First-principles data

## AlTaO4 (P-4m2), at 8 GPa
r2SCAN results
remark: doubtful
hole eff. mass (directional harmonic avg.): 1.054 mₑ

## 3R-WS2 (R3m), -1% uniaxial strain along [0001]
LDA results
hole eff. mass (directional harmonic avg.): 0.607 mₑ
strain energy: 0.248 meV atom⁻¹
σ (uniaxial, tension positive): -0.477 GPa
experiment: WS2 (single layer, P63/mmc): hole mass = 0.39 m_e (monolayer, film, 300 K, parabolic fit of ARPES bands)

## Li2Mg2NP (R3m)
LDA results
hole eff. mass (directional harmonic avg.): 0.364 mₑ

## InGaS2 (P-6m2), -2.25% uniaxial strain along [1-100], other dimensions held
vdW-DF-cx results
hole eff. mass (directional harmonic avg.): 0.355 mₑ

## CdZnS2 (P3m1), +2% uniaxial strain along [0001]
PBE+D3+U results
hole eff. mass (directional harmonic avg.): 0.517 mₑ

## SiO2 (Pccn), +3% biaxial strain in the (100) plane, other dimensions held
optB88-vdW results
hole eff. mass (directional harmonic avg.): 2.598 mₑ
strain energy: 18.46 meV atom⁻¹
average of the two in-plane principal stresses (tension taken as positive): 6.942 GPa

## CaCO3 (Pnma), +2.4% biaxial strain in the (001) plane, other dimensions held
r2SCAN results
remark: doubtful
hole eff. mass (directional harmonic avg.): 3.031 mₑ

## MgCd3Te4 (Amm2)
PBE results
hole eff. mass (directional harmonic avg.): 0.204 mₑ

## ScFe3O6 (R3)
PBE results
hole eff. mass (directional harmonic avg.): 1.479 mₑ
maximum spin magnetic moment on a single atom: 3.790 μB

## Cs2AlGaS4 (C2)
r2SCAN results
hole eff. mass (directional harmonic avg.): 2.080 mₑ

## Ga2SeS (P63mc), -1% uniaxial strain along [1-100]
mBJ results
hole eff. mass (directional harmonic avg.): 0.487 mₑ

## B1 MgS
GLLB-SC results
hole eff. mass (directional harmonic avg.): 0.581 mₑ

## MgHgIn4S8 (F-43m)
GLLB-SC results
hole eff. mass (directional harmonic avg.): 1.245 mₑ

## KSbS2 (R-3m)
PW91 results
remark: doubtful
hole eff. mass (directional harmonic avg.): 1.447 mₑ

## La4Y2O9 (C2/m), -1.5% biaxial strain in the (001) plane
PBE results
hole eff. mass (directional harmonic avg.): 1.671 mₑ

## Mg4ZrSnO8 (P2/m), +4.5% biaxial strain in the (001) plane
PBEsol results
remark: doubtful
hole eff. mass (directional harmonic avg.): 1.083 mₑ